Simulation summary

We ran PET-MAD, harmonic (on a structure that the potential relaxed and DFT didn't) on NaBaSb (space group P63/mmc) and found that its lowest optical phonon at Γ (negative if imaginary) by a learned potential is -1 cm⁻¹, its highest phonon at Γ without the LO shift by a learned potential is 209 cm⁻¹, its lowest phonon among the waves that double the cell (negative if imaginary) by a learned potential is -49 cm⁻¹, its most imaginary phonon (negative, or 0 if there is none) by a learned potential is -49 cm⁻¹ and its top of the phonon spectrum by a learned potential is 214 cm⁻¹.
When ThCl2F2 (space group C2/m) is calculated with PET-MAD, harmonic, on a structure that the potential relaxed and DFT didn't, the lowest optical phonon at Γ (negative if imaginary) by a learned potential is 8 cm⁻¹, the highest phonon at Γ without the LO shift by a learned potential is 486 cm⁻¹, the lowest phonon among the waves that double the cell (negative if imaginary) by a learned potential is 3 cm⁻¹, the most imaginary phonon (negative, or 0 if there is none) by a learned potential is 0 cm⁻¹, the top of the phonon spectrum by a learned potential is 487 cm⁻¹ and the mean phonon frequency by a learned potential is 205 cm⁻¹.
We ran a learned potential, harmonic, on a structure that the potential relaxed and DFT didn't on BaSb₂O₄ (space group C222₁) and found that its lowest optical phonon at Γ (negative if imaginary) by a learned potential is 30 cm⁻¹, its highest phonon at Γ without the LO shift by a learned potential is 658 cm⁻¹, its lowest phonon among the waves that double the cell (negative if imaginary) by a learned potential is 17 cm⁻¹, its most imaginary phonon (negative, or 0 if there is none) by a learned potential is 0 cm⁻¹, its top of the phonon spectrum by a learned potential is 679 cm⁻¹ and its mean phonon frequency by a learned potential is 286 cm⁻¹.
When MgPtSi (space group Pnma) is calculated with PET-MAD, harmonic (on a structure that the potential relaxed and DFT didn't), the lowest optical phonon at Γ (negative if imaginary) by a learned potential is 45 cm⁻¹, the highest phonon at Γ without the LO shift by a learned potential is 376 cm⁻¹, the lowest phonon among the waves that double the cell (negative if imaginary) by a learned potential is 38 cm⁻¹, the most imaginary phonon (negative, or 0 if there is none) by a learned potential is 0 cm⁻¹, the top of the phonon spectrum by a learned potential is 382 cm⁻¹ and the mean phonon frequency by a learned potential is 200 cm⁻¹.
We ran a learned potential, harmonic, on a structure that the potential relaxed and DFT didn't on NaBr₂ (space group R3̄m) and found that its lowest optical phonon at Γ (negative if imaginary) by a learned potential is 35 cm⁻¹, its highest phonon at Γ without the LO shift by a learned potential is 217 cm⁻¹, its lowest phonon among the waves that double the cell (negative if imaginary) by a learned potential is -9 cm⁻¹ and its top of the phonon spectrum by a learned potential is 260 cm⁻¹.
When Li₃Be₂Ga₂F₁₃ (space group P3) is calculated with PET-MAD, harmonic (on a structure that the potential relaxed and DFT didn't), the lowest optical phonon at Γ (negative if imaginary) by a learned potential is 46 cm⁻¹, the highest phonon at Γ without the LO shift by a learned potential is 979 cm⁻¹, the lowest phonon among the waves that double the cell (negative if imaginary) by a learned potential is -80 cm⁻¹, the most imaginary phonon (negative, or 0 if there is none) by a learned potential is -80 cm⁻¹ and the top of the phonon spectrum by a learned potential is 1007 cm⁻¹.
We ran PET-MAD, harmonic (on a structure that the potential relaxed and DFT didn't) on Cs2TlSrBr5 (space group P21/m) and found that its lowest optical phonon at Γ (negative if imaginary) by a learned potential is 22 cm⁻¹, its highest phonon at Γ without the LO shift by a learned potential is 142 cm⁻¹, its lowest phonon among the waves that double the cell (negative if imaginary) by a learned potential is 11 cm⁻¹, its most imaginary phonon (negative, or 0 if there is none) by a learned potential is 0 cm⁻¹, its top of the phonon spectrum by a learned potential is 162 cm⁻¹ and its mean phonon frequency by a learned potential is 70 cm⁻¹.
When Co₃Ni₂Zn (space group P4/mmm) is calculated with PET-OMat, harmonic, on a structure that the potential relaxed and DFT didn't, the lowest optical phonon at Γ (negative if imaginary) by a learned potential is 107 cm⁻¹, the highest phonon at Γ without the LO shift by a learned potential is 254 cm⁻¹, the lowest phonon among the waves that double the cell (negative if imaginary) by a learned potential is 52 cm⁻¹, the most imaginary phonon (negative, or 0 if there is none) by a learned potential is 0 cm⁻¹, the top of the phonon spectrum by a learned potential is 272 cm⁻¹ and the mean phonon frequency by a learned potential is 185 cm⁻¹.
We ran PET-MAD, harmonic (on a structure that the potential relaxed and DFT didn't) on Sr₂IrSi₅ (space group Amm2) and found that its lowest optical phonon at Γ (negative if imaginary) by a learned potential is 99 cm⁻¹, its highest phonon at Γ without the LO shift by a learned potential is 409 cm⁻¹, its lowest phonon among the waves that double the cell (negative if imaginary) by a learned potential is 48 cm⁻¹, its most imaginary phonon (negative, or 0 if there is none) by a learned potential is 0 cm⁻¹, its top of the phonon spectrum by a learned potential is 409 cm⁻¹ and its mean phonon frequency by a learned potential is 202 cm⁻¹.
When AgGaS2 (I-42d) is measured, the highest zone-centre phonon is 368 cm⁻¹ (a transverse E mode). We ran a learned potential, harmonic, on a structure that the potential relaxed and DFT didn't on chalcopyrite AgGaS₂ (space group I4̄2d) and found that its lowest optical phonon at Γ (negative if imaginary) by a learned potential is 34 cm⁻¹, its highest phonon at Γ without the LO shift by a learned potential is 375 cm⁻¹, its lowest phonon among the waves that double the cell (negative if imaginary) by a learned potential is 33 cm⁻¹, its most imaginary phonon (negative, or 0 if there is none) by a learned potential is 0 cm⁻¹, its top of the phonon spectrum by a learned potential is 411 cm⁻¹ and its mean phonon frequency by a learned potential is 203 cm⁻¹.
When cubic RbClO₄ is calculated with a learned potential, harmonic, on a structure that the potential relaxed and DFT didn't, the lowest optical phonon at Γ (negative if imaginary) by a learned potential is -46 cm⁻¹, the highest phonon at Γ without the LO shift by a learned potential is 1120 cm⁻¹, the lowest phonon among the waves that double the cell (negative if imaginary) by a learned potential is -46 cm⁻¹, the most imaginary phonon (negative, or 0 if there is none) by a learned potential is -47 cm⁻¹ and the top of the phonon spectrum by a learned potential is 1179 cm⁻¹.
We ran PET-OMat, harmonic, on a structure that the potential relaxed and DFT didn't on Ba₃Er₄O₉ (space group R3) and found that its lowest optical phonon at Γ (negative if imaginary) by a learned potential is 22 cm⁻¹, its highest phonon at Γ without the LO shift by a learned potential is 651 cm⁻¹, its lowest phonon among the waves that double the cell (negative if imaginary) by a learned potential is -6 cm⁻¹ and its top of the phonon spectrum by a learned potential is 652 cm⁻¹.
When Cs₂SiIF₅ (space group P6̄) is calculated with a learned potential, harmonic, on a structure that the potential relaxed and DFT didn't, the lowest optical phonon at Γ (negative if imaginary) by a learned potential is 46 cm⁻¹, the highest phonon at Γ without the LO shift by a learned potential is 892 cm⁻¹, the lowest phonon among the waves that double the cell (negative if imaginary) by a learned potential is 23 cm⁻¹, the most imaginary phonon (negative, or 0 if there is none) by a learned potential is 0 cm⁻¹, the top of the phonon spectrum by a learned potential is 937 cm⁻¹ and the mean phonon frequency by a learned potential is 275 cm⁻¹.
When K₂HfI₆ (space group I4/m) is calculated with PET-MAD, harmonic (on a structure that the potential relaxed and DFT didn't), the lowest optical phonon at Γ (negative if imaginary) by a learned potential is -12 cm⁻¹, the highest phonon at Γ without the LO shift by a learned potential is 144 cm⁻¹, the lowest phonon among the waves that double the cell (negative if imaginary) by a learned potential is -14 cm⁻¹, the most imaginary phonon (negative, or 0 if there is none) by a learned potential is -14 cm⁻¹ and the top of the phonon spectrum by a learned potential is 172 cm⁻¹.
We ran PET-MAD, harmonic (on a structure that the potential relaxed and DFT didn't) on Ba₂Sc₂O₅ (space group P4/mmm) and found that its lowest optical phonon at Γ (negative if imaginary) by a learned potential is 80 cm⁻¹, its highest phonon at Γ without the LO shift by a learned potential is 729 cm⁻¹, its lowest phonon among the waves that double the cell (negative if imaginary) by a learned potential is 32 cm⁻¹, its most imaginary phonon (negative, or 0 if there is none) by a learned potential is 0 cm⁻¹, its top of the phonon spectrum by a learned potential is 783 cm⁻¹ and its mean phonon frequency by a learned potential is 277 cm⁻¹.
When Th₂TiGeF₁₆ (space group Pm) is calculated with PET-MAD, harmonic, on a structure that the potential relaxed and DFT didn't, the lowest optical phonon at Γ (negative if imaginary) by a learned potential is -36 cm⁻¹, the highest phonon at Γ without the LO shift by a learned potential is 740 cm⁻¹, the lowest phonon among the waves that double the cell (negative if imaginary) by a learned potential is -42 cm⁻¹, the most imaginary phonon (negative, or 0 if there is none) by a learned potential is -42 cm⁻¹ and the top of the phonon spectrum by a learned potential is 755 cm⁻¹.
When TlYSe₂ (space group R3̄m) is calculated with PET-MAD, harmonic (on a structure that the potential relaxed and DFT didn't), the lowest optical phonon at Γ (negative if imaginary) by a learned potential is 23 cm⁻¹, the highest phonon at Γ without the LO shift by a learned potential is 229 cm⁻¹, the lowest phonon among the waves that double the cell (negative if imaginary) by a learned potential is 13 cm⁻¹, the most imaginary phonon (negative, or 0 if there is none) by a learned potential is 0 cm⁻¹, the top of the phonon spectrum by a learned potential is 231 cm⁻¹ and the mean phonon frequency by a learned potential is 104 cm⁻¹.
When In(OH)₃ (space group Cc) is calculated with PET-MAD, harmonic (on a structure that the potential relaxed and DFT didn't), the lowest optical phonon at Γ (negative if imaginary) by a learned potential is 107 cm⁻¹, the highest phonon at Γ without the LO shift by a learned potential is 3673 cm⁻¹, the lowest phonon among the waves that double the cell (negative if imaginary) by a learned potential is 64 cm⁻¹, the most imaginary phonon (negative, or 0 if there is none) by a learned potential is 0 cm⁻¹, the top of the phonon spectrum by a learned potential is 3677 cm⁻¹ and the mean phonon frequency by a learned potential is 922 cm⁻¹.
When Nd(OH)3·H2O (space group P21/m) is calculated with a learned potential, harmonic, on a structure that the potential relaxed and DFT didn't, the lowest optical phonon at Γ (negative if imaginary) by a learned potential is 101 cm⁻¹, the highest phonon at Γ without the LO shift by a learned potential is 3837 cm⁻¹, the lowest phonon among the waves that double the cell (negative if imaginary) by a learned potential is 17 cm⁻¹, the most imaginary phonon (negative, or 0 if there is none) by a learned potential is 0 cm⁻¹, the top of the phonon spectrum by a learned potential is 3840 cm⁻¹ and the mean phonon frequency by a learned potential is 1013 cm⁻¹.
We ran a learned potential, harmonic, on a structure that the potential relaxed and DFT didn't on CsSrTaO4 (space group P4/nmm) and found that its lowest optical phonon at Γ (negative if imaginary) by a learned potential is 16 cm⁻¹, its highest phonon at Γ without the LO shift by a learned potential is 892 cm⁻¹, its lowest phonon among the waves that double the cell (negative if imaginary) by a learned potential is 19 cm⁻¹, its most imaginary phonon (negative, or 0 if there is none) by a learned potential is 0 cm⁻¹, its top of the phonon spectrum by a learned potential is 892 cm⁻¹ and its mean phonon frequency by a learned potential is 286 cm⁻¹.
We ran PET-OMat, harmonic, on a structure that the potential relaxed and DFT didn't on ordered Rb₀.₂K₀.₈Cl (space group Pmmn) and found that its lowest optical phonon at Γ (negative if imaginary) by a learned potential is 8 cm⁻¹, its highest phonon at Γ without the LO shift by a learned potential is 175 cm⁻¹, its lowest phonon among the waves that double the cell (negative if imaginary) by a learned potential is 3 cm⁻¹, its most imaginary phonon (negative, or 0 if there is none) by a learned potential is 0 cm⁻¹, its top of the phonon spectrum by a learned potential is 176 cm⁻¹ and its mean phonon frequency by a learned potential is 101 cm⁻¹.
We ran PET-MAD, harmonic (on a structure that the potential relaxed and DFT didn't) on Ba₂BeH₆ (space group C2) and found that its lowest optical phonon at Γ (negative if imaginary) by a learned potential is -17 cm⁻¹, its highest phonon at Γ without the LO shift by a learned potential is 1785 cm⁻¹, its lowest phonon among the waves that double the cell (negative if imaginary) by a learned potential is -104 cm⁻¹, its most imaginary phonon (negative, or 0 if there is none) by a learned potential is -104 cm⁻¹ and its top of the phonon spectrum by a learned potential is 1829 cm⁻¹.
We ran a learned potential, harmonic, on a structure that the potential relaxed and DFT didn't on NaCu₃Se₂ (space group P6₃mc) and found that its lowest optical phonon at Γ (negative if imaginary) by a learned potential is 13 cm⁻¹, its highest phonon at Γ without the LO shift by a learned potential is 254 cm⁻¹, its lowest phonon among the waves that double the cell (negative if imaginary) by a learned potential is -51 cm⁻¹, its most imaginary phonon (negative, or 0 if there is none) by a learned potential is -51 cm⁻¹ and its top of the phonon spectrum by a learned potential is 254 cm⁻¹.
When MgCuAs (space group P4mm) is calculated with PET-MAD, harmonic (on a structure that the potential relaxed and DFT didn't), the lowest optical phonon at Γ (negative if imaginary) by a learned potential is 23 cm⁻¹, the highest phonon at Γ without the LO shift by a learned potential is 290 cm⁻¹, the lowest phonon among the waves that double the cell (negative if imaginary) by a learned potential is -5 cm⁻¹ and the top of the phonon spectrum by a learned potential is 296 cm⁻¹.
When Sn₂C₈(P₂O₇) (space group P3̄) is calculated with PET-MAD, harmonic (on a structure that the potential relaxed and DFT didn't), the lowest optical phonon at Γ (negative if imaginary) by a learned potential is -101 cm⁻¹, the highest phonon at Γ without the LO shift by a learned potential is 1402 cm⁻¹, the lowest phonon among the waves that double the cell (negative if imaginary) by a learned potential is -101 cm⁻¹, the most imaginary phonon (negative, or 0 if there is none) by a learned potential is -101 cm⁻¹ and the top of the phonon spectrum by a learned potential is 1432 cm⁻¹.
When MnPa₂O₆ (space group Immm) (element: Mn) is calculated with PET-OMat, harmonic (on a structure that the potential relaxed and DFT didn't), the lowest optical phonon at Γ (negative if imaginary) by a learned potential is 86 cm⁻¹, the highest phonon at Γ without the LO shift by a learned potential is 633 cm⁻¹, the lowest phonon among the waves that double the cell (negative if imaginary) by a learned potential is -86 cm⁻¹, the most imaginary phonon (negative, or 0 if there is none) by a learned potential is -99 cm⁻¹ and the top of the phonon spectrum by a learned potential is 669 cm⁻¹.
We ran a learned potential, harmonic, on a structure that the potential relaxed and DFT didn't on Sc2Sn (space group Pnma) and found that its lowest optical phonon at Γ (negative if imaginary) by a learned potential is 67 cm⁻¹, its highest phonon at Γ without the LO shift by a learned potential is 252 cm⁻¹, its lowest phonon among the waves that double the cell (negative if imaginary) by a learned potential is 46 cm⁻¹, its most imaginary phonon (negative, or 0 if there is none) by a learned potential is 0 cm⁻¹, its top of the phonon spectrum by a learned potential is 252 cm⁻¹ and its mean phonon frequency by a learned potential is 162 cm⁻¹.
We ran a learned potential, harmonic, on a structure that the potential relaxed and DFT didn't on CaB2O4 (space group C2/c) and found that its lowest optical phonon at Γ (negative if imaginary) by a learned potential is 116 cm⁻¹, its highest phonon at Γ without the LO shift by a learned potential is 1516 cm⁻¹, its lowest phonon among the waves that double the cell (negative if imaginary) by a learned potential is 72 cm⁻¹, its most imaginary phonon (negative, or 0 if there is none) by a learned potential is 0 cm⁻¹, its top of the phonon spectrum by a learned potential is 1647 cm⁻¹ and its mean phonon frequency by a learned potential is 599 cm⁻¹.
When Pt₆Cu₂B (space group Fm3̄m) is calculated with PET-MAD, harmonic (on a structure that the potential relaxed and DFT didn't), the lowest optical phonon at Γ (negative if imaginary) by a learned potential is 36 cm⁻¹, the highest phonon at Γ without the LO shift by a learned potential is 647 cm⁻¹, the lowest phonon among the waves that double the cell (negative if imaginary) by a learned potential is 21 cm⁻¹, the most imaginary phonon (negative, or 0 if there is none) by a learned potential is 0 cm⁻¹, the top of the phonon spectrum by a learned potential is 660 cm⁻¹ and the mean phonon frequency by a learned potential is 167 cm⁻¹.
When KC₉ (space group R3̄m) is calculated with PET-OMat, harmonic (on a structure that the potential relaxed and DFT didn't), the lowest optical phonon at Γ (negative if imaginary) by a learned potential is 71 cm⁻¹, the highest phonon at Γ without the LO shift by a learned potential is 1447 cm⁻¹, the lowest phonon among the waves that double the cell (negative if imaginary) by a learned potential is -40 cm⁻¹, the most imaginary phonon (negative, or 0 if there is none) by a learned potential is -40 cm⁻¹ and the top of the phonon spectrum by a learned potential is 1472 cm⁻¹.
We ran a learned potential, harmonic, on a structure that the potential relaxed and DFT didn't on Mg₂B₃H₁₃ (space group Cc) and found that its lowest optical phonon at Γ (negative if imaginary) by a learned potential is 43 cm⁻¹, its highest phonon at Γ without the LO shift by a learned potential is 2491 cm⁻¹, its lowest phonon among the waves that double the cell (negative if imaginary) by a learned potential is 16 cm⁻¹, its most imaginary phonon (negative, or 0 if there is none) by a learned potential is 0 cm⁻¹, its top of the phonon spectrum by a learned potential is 2495 cm⁻¹ and its mean phonon frequency by a learned potential is 1077 cm⁻¹.
When ordered NbI₃.₅Cl₀.₅ (space group Cc) is calculated with PET-MAD, harmonic (on a structure that the potential relaxed and DFT didn't), the lowest optical phonon at Γ (negative if imaginary) by a learned potential is 9 cm⁻¹, the highest phonon at Γ without the LO shift by a learned potential is 347 cm⁻¹, the lowest phonon among the waves that double the cell (negative if imaginary) by a learned potential is 6 cm⁻¹, the most imaginary phonon (negative, or 0 if there is none) by a learned potential is 0 cm⁻¹, the top of the phonon spectrum by a learned potential is 347 cm⁻¹ and the mean phonon frequency by a learned potential is 109 cm⁻¹.